C$_{20}$H$_{10}$N$_4$S$_2$ (space group P$\bar{1}$), under 3 GPa pressure by r2SCAN+D3(BJ) → a-axis lattice constant 3.525 Å, cell parameter along the b axis 6.830 Å, lattice parameter c 14.42 Å, density ρ 1.786 g/cc, average nearest-neighbour interatomic distance 1.199 Å, shortest H nearest-neighbour distance 1.027 Å
Nb4MgC2As (space group P-6m2), on the lattice of Nb4ZnC2As by r²SCAN → density of states within about 0.2 eV of the Fermi energy 0.296 states/eV per atom
Cu$_2$HPTe$_4$ (space group P1) by GGA-PBEsol → density ρ 5.913 g/cc, average nearest-neighbour interatomic distance 2.285 Å, a-axis lattice constant 5.639 Å, cell parameter along the b axis 5.790 Å, lattice parameter c 6.979 Å, first-shell ⟨d⟩ at the Te site 2.431 Å
AgRh$_7$ (space group R$\bar{3}$m) by r²SCAN → density of states within about 0.2 eV of the Fermi energy 1.201 states/eV per atom
VPtSe3Te (space group Cm) by PBEsol+DMFT → largest local d moment surviving at long times in the paramagnet 1.217 Bohr magnetons, largest equal-time local magnetic moment of any d shell 2.034 Bohr magnetons
FeNi6Zn (space group P4/mmm) by MS-PBEl → net magnetization 0.8 μ_B/atom
RuNiCu (space group Imm2), at 7.5 GPa by r²SCAN → density of states within about 0.2 eV of the Fermi energy 1.328 states/eV per atom, Fermi-surface average of v$_F$ 2.196 10⁵ m/s
scandium thiophosphate (space group P$\bar{1}$), -2.25% biaxial strain in (001), no Poisson relaxation by PET-OMAD-S+D3(BJ) (machine-learned potential) → energy difference ΔE with respect to the unstrained lattice 7.272 meV per atom, mean in-plane normal stress in the tension-positive convention -2.783 GPa
Cr3Si-type triniobium aluminide by HISS → calculated energy band gap 0.0 eV; vs lab value: band gap = 0 eV (a metal, no gap)
SrCaPt$_4$Sb$_4$ (space group P4mm), +1.5% (001) biaxial strain by r²SCAN → V/N 23 Å^3/atom
C$_6$H$_6$N$_2$O$_2$Te (space group P$\bar{1}$) by rVV10 → electron band mass 2.14 mₑ
cubic perovskite samarium nickelate by GGA-PBEsol → V/N 10 Å^3/atom; vs lab value: SmNiO3 (Pnma): volume = 10.96 Å³/atom (diffraction)
Pt$_2$NiAg$_3$ (space group C2/m) by GGA-PBEsol → K$_0$ 186 GPa
SrMgAg$_5$ (space group I$\bar{4}$m2), -0.5% (001) biaxial strain by PET-MAD-S 1.6 (machine-learned potential) → energy difference ΔE with respect to the unstrained lattice 0.421 meV per atom, mean in-plane normal stress in the tension-positive convention -0.652 GPa
BaAgAsO$_4$ (space group P$\bar{4}$2c) by GGA-PBEsol → strong optical absorption onset E$_{onset}$ at 10 μm⁻¹ 4.250 eV, optical reflectivity at a wavelength of 589 nm 10.36 %, refractive index at 589 nm 1.949, extinction coefficient at 589 nm 0.034, refractive index at 193 nm 2.009, extinction coefficient at 193 nm 0.702
ScCu2Zn (space group P4/mmm), P4/mmm order with 67% unlike pairs by PET-OMAD-S (machine-learned potential) → V/N 15 Å^3/atom
TiTa$_2$SnS$_8$ (space group P2/m) by HSE06+D3(BJ) → calculated energy band gap 0.0 eV
cubic tin(II) telluride, +1.5% [111] uniaxial strain, lateral dimensions fixed by HSE → strong optical absorption onset E$_{onset}$ at 10 μm⁻¹ 0.889 eV, optical reflectivity at a wavelength of 589 nm 76.15 %, refractive index at 589 nm 3.966, extinction coefficient at 589 nm 6.469, refractive index at 193 nm 1.495, extinction coefficient at 193 nm 1.387; vs lab value: unstrained SnTe (rock salt, Fm-3m): refractive index = 6.5 (300 K)
Pb$_5$ZnSTe$_5$ (space group P3m1) by r2SCAN+SOC → electron band mass 0.49 mₑ
thiogallate-type cadmium aluminum selenide, +1.6% biaxial strain in (001), no Poisson relaxation by DFT-LDA → electron band mass 0.17 mₑ
K$_2$Sb$_2$SSe$_3$ (space group P1), under 8 GPa pressure by HSE → distance from Sb to its farthest first-shell neighbor 2.788 Å, volume change -28.56 %
AgHg2ScSe2S2 (space group P1) by PET-OMAD-S (machine-learned potential) → formation energy from the elements -0.6 eV per atom
C$_4$H$_5$N$_3$O$_2$ (space group P1), under 1.5 GPa pressure by DFT-LDA → calculated energy band gap 2.1 eV
gamma-cesium lead triiodide by HSE → a-axis lattice constant 10.78 Å, cell parameter along the b axis 4.864 Å, lattice parameter c 18.10 Å, density ρ 5.044 g/cc, average nearest-neighbour interatomic distance 3.338 Å, shortest Cs nearest-neighbour distance 3.960 Å; vs lab value: a = 10.434, b = 4.79, c = 17.761 Å (293 K, diffraction, on the paper's own axes)